According to r2SCAN+rVV10, AuIn31Sn16S16 (P1) has a theoretical density of 5.27 g/cm^3, a decomposition energy ΔEd (compound minus competing phases) of 108 meV per atom and a cohesive energy per atom of 3.25 eV per atom.

According to r2SCAN+rVV10, La3Ru2Ge4 (C2/m) has a theoretical density of 7.58 g/cm^3, a decomposition energy ΔEd (compound minus competing phases) of 46 meV per atom, a cohesive energy per atom of 5.49 eV per atom and a density of states at the Fermi energy of 0.54 per eV per atom.

According to HSE06 hybrid DFT, Ag2PdF5 (C2/c) has a calculated minimum direct band gap of 2.75 eV.

At the r2SCAN meta-GGA level, La1 N3 O3 Sr1 Ta2 (Pc) shows a calculated VBM–CBM gap of 1.5 eV.

At the r2SCAN meta-GGA level, a neutral N vacancy (V_N) in N3 O2 Zr8 (C2/m) (N-rich) shows a defect formation enthalpy ΔHf of 3.3 eV.

According to r2SCAN+rVV10, the (11-1) face of Ga3 N20 O56 W1 (P1) (remark: perhaps lowered by a distortion) has a surface formation energy of 0.2 J/m².

According to the study of a defect (r2SCAN, against HSE06's band edges), a substitutional Pb impurity at the Bi site (Pb_Bi) in γ-Bi2MoO6 has a defect formation energy at mid-gap under the most favorable growth conditions of 0.74 eV.

According to r2SCAN meta-GGA, the (010) surface of CaAsP2 (P-1) has an ionization energy of 3.8 eV.

According to rev-vdW-DF2, beta-GaSe (P63/mmc) has a theoretical density of 4.91 g/cm^3 and a decomposition energy ΔEd (compound minus competing phases) of -68 meV per atom. In the lab, it shows a density of 5.03 g/cm³ (hexagonal).

At the HSE06, of the electrons alone, at long wavelengths level, Hf3 O8 Sn1 (P2) shows a n_max − n_min of 0.062 and a RI of 2.018.

At the r2SCAN+rVV10 level, the (11-20) face of 27R-SiC (R3m) shows an ionization energy of 5.6 eV. Measurements on SiC (cubic, F-43m) find an ionisation energy of 7 eV (photoemission threshold).

At the r2SCAN meta-GGA level, neodymium orthoferrite (NdFeO3) (remark: 4f moments left out) shows a maximum local magnetic moment of 3.80 μ_B, a volume magnetization μ0M of 0.00 T and an energy gain of the FM state over the most stable alternative spin configuration of -298 meV per magnetic atom. In the lab, it shows an ordered moment of 4.57 μB (for Fe, 43 K, neutron powder diffraction) and a saturation magnetisation of 0.0062 T (orthorhombically distorted perovskite).

At the r2SCAN+rVV10 level, Bi1 Te1 Zr3 (P2_1/m) shows a volume per atom of 25 Å3/atom.

At the HSE06 hybrid DFT level, Al1 In1 Se3 (P6_1) shows a calculated minimum direct band gap of 2.72 eV and a calculated energy gap including spin-orbit interaction of 2.58 eV.

According to HSE06+D3, stannite-type CuZn2InS4 has a volume per atom of 20 Å3/atom.

At the r2SCAN+U level, Cr1 Cu1 O4 (Cmcm) shows an E(lowest collinear) − E(spin spiral) of 0.0 meV per magnetic atom, a turn angle per unit length of the magnetic spiral of 0 ° per nm and a canting angle from collinear alignment of the spin spiral's closest spins that rotate relative to each other of 0.00 degrees.

According to r2SCAN+rVV10, Nb1 O4 Ru1 (Cmmm) has a formation energy per atom of -2.1 eV per atom.

According to r2SCAN meta-GGA, C1 Pd39 Rh26 (R-3) (no spin) has a formation energy per atom of 0.0 eV per atom.

At the r2SCAN+rVV10 level, the (010) face of Be1 O3 Zn2 (Cmc2_1) shows a surface formation energy of 1.4 J/m².

At the r2SCAN+rVV10 level, the (210) face of K2 Se3 Sn1 (P-1) shows a surface formation energy of 0.2 J/m².

At the r2SCAN meta-GGA level, the (0001) surface of Ta2AlC MAX phase (P63/mmc) shows a surface formation energy of 2.6 J/m².

At the HSE06 hybrid DFT level, C1 Cs1 N5 O2 (C2/c) shows a calculated VBM–CBM gap of 4.3 eV.

According to HSE06 hybrid DFT, alpha-BiAsO4 has a calculated minimum direct band gap of 4.95 eV and a calculated energy gap including spin-orbit interaction of 4.31 eV.

According to r2SCAN meta-GGA, Co6 H1 (P-3m1) has an incompressibility of 203 GPa.

According to r2SCAN meta-GGA, N3 Sn2 Ti5 (R-3m) has a volume per atom of 13 Å3/atom.

At the r2SCAN meta-GGA level, Co3 Fe2 Ga1 (P-3m1) shows a theoretical density of 8.70 g/cm^3, a decomposition energy ΔEd (compound minus competing phases) of -5 meV per atom, a cohesive energy per atom of 4.63 eV per atom and a density of states at the Fermi energy of 0.19 per eV per atom.

At the r2SCAN+U level, Cr1 Na2 O4 Rb1 (I-42m) shows a maximum local magnetic moment of 0.79 μ_B, a volume magnetization μ0M of 0.00 T and an energy gain of the FM state over the most stable alternative spin configuration of -2 meV per magnetic atom.

At the the study of a defect (r2SCAN, against HSE06's band edges) level, Ru on P's site in Cu3POSe3 (Cm) shows a defect formation energy at mid-gap under the most favorable growth conditions of 3.34 eV and a formation energy of the defect on its preferred site (Fermi level at midgap, most favourable chemical potentials) of 3.34 eV.

According to r2SCAN meta-GGA, Ni8Si2P (C2/m) has a theoretical density of 7.77 g/cm^3, a decomposition energy ΔEd (compound minus competing phases) of 40 meV per atom, a cohesive energy per atom of 4.98 eV per atom and a density of states at the Fermi energy of 0.37 per eV per atom.

At the r2SCAN meta-GGA level, Al1 Cu1 Mg2 Se4 (I-42m) shows a formation energy per atom of -1.1 eV per atom.

At the r2SCAN meta-GGA level, the (112) face of β-CdP2 (P4_32_12) shows a surface formation energy of 0.7 J/m².

According to r2SCAN meta-GGA, the (20-25) face of Cd2 Ni1 Rh3 (R-3m) (no spin) has a surface formation energy of 1.6 J/m².